Relaxed structures from a DFT study of O on Ge's site in GeSi (F-43m)

They can include metastable forms and reference structures, such as a clean host or a free molecule. Learned potentials proposed many of the starting structures, and made any amorphous part.

A periodic cell (Ge26OSi27, charge -2), relaxed in r2SCAN with forces of up to 0.35 eV/Å left:
54
Lattice="-8.3202 0 8.3202 0 8.3202 8.3202 -8.3202 8.3202 0" pbc="T T T"
Si -4.176 4.202 4.104
Si -6.958 6.958 4.097
Si -9.699 9.719 4.065
Ge -2.739 2.813 5.461
Ge -5.545 5.597 5.503
Ge -13.767 8.313 5.481
Ge -8.338 8.338 5.498
Ge -8.23 2.451 5.872
Si -6.88 4.171 6.922
Si -9.698 6.935 6.9
Si -4.131 7.02 6.853
Si -12.412 9.747 6.879
Si -6.951 9.73 6.895
Si -9.698 12.529 6.88
Si -8.096 0.531 7.753
Ge -8.321 5.525 8.292
Ge -2.816 5.554 8.252
Ge -11.08 8.326 8.293
Ge -5.558 8.33 8.283
Ge -8.341 11.117 8.284
Ge -13.728 11.177 8.299
O -0.943 8.123 8.7
Si -15.19 9.793 9.547
Si -9.816 4.138 9.573
Si -4.189 9.786 9.63
Si -6.933 6.929 9.667
Si -12.516 6.965 9.668
Si -9.695 9.719 9.695
Si -12.399 12.503 9.735
Si -7.004 12.544 9.694
Si -9.89 15.284 9.69
Ge -8.348 2.792 10.944
Ge -11.099 5.564 11.026
Ge -13.892 8.378 11.037
Ge -5.549 5.538 11.066
Ge -8.319 8.298 11.074
Ge -2.877 8.354 11.08
Ge -11.072 11.062 11.14
Ge -5.597 11.14 11.057
Ge -8.416 13.857 11.125
Si -9.81 7.006 12.445
Si -15.298 12.47 12.413
Si -12.463 9.665 12.522
Si -6.916 9.678 12.477
Si -12.445 15.208 12.464
Si -9.664 12.32 12.658
Ge -8.354 5.602 13.767
Ge -13.886 11.12 13.827
Ge -11.11 13.809 13.903
Ge -10.903 8.529 14.024
Si -15.27 15.365 15.127
Si -12.558 12.502 15.309
Ge -11.053 10.985 16.393
Ge -13.977 13.96 16.606
